DFT results

Compound & Symmetry & Theory & E_f [eV per atom] & experimental value \\
\hline
Na2AgBr3 & P-3m1 & optB86b-vdW & -1.18 & - \\
tetragonal As1 Au2 Cs1 & P4/nmm, tetragonal & r2SCAN+rVV10 & -0.40 & - \\
orthorhombic Ce1 Ge1 Ir1 & Pnma, orthorhombic & DFT (r2SCAN) & -0.90 & - \\
orthorhombic Fe1 O8 Ru1 Sr4 & Cmmm, orthorhombic & r2SCAN+U & -2.54 & - \\
monoclinic I1 Sb1 Te1 & C2/m, monoclinic & r2SCAN+D4 & -0.26 & formation enthalpy -55.9 kJ/mol (at 298 K, by electromotive force measurements) \\
Tl2CaSnTe4 & I-42m & r2SCAN+rVV10 & -0.67 & - \\
orthorhombic Ce1 Co11 Os1 & Imm2, orthorhombic & DFT-PBE & -0.01 & - \\
orthorhombic Cu1 Mn1 Sb1 Se4 & P222, orthorhombic & DFT (r2SCAN) & -0.35 & - \\
cubic B1 Lu1 Ru6 Ta1 & F-43m, cubic & DFT (r2SCAN) & -0.27 & - \\
tetragonal Br1 Cl5 Ni2 Tl2 & P4/mmm, tetragonal & r2SCAN+rVV10 & -1.07 & - \\
orthorhombic Lu3 Ni1 O6 & Cmc21, orthorhombic & r2SCAN+U & -3.14 & - \\
tetragonal Cs2 I6 Pd1 & I4/mmm, tetragonal & r2SCAN+rVV10 & -0.92 & - \\
tetragonal F4 K1 La1 & I41/amd, tetragonal & r2SCAN+rVV10 & -4.03 & - \\
triclinic Cr1 O8 P2 Th1 & P-1, triclinic & r2SCAN+U & -2.91 & - \\
cubic In1 Na2 Sb1 & Fm-3m, cubic & DFT (r2SCAN) & -0.35 & - \\
Rb2NaTaS4 & I-42m & r2SCAN+rVV10 & -1.41 & - \\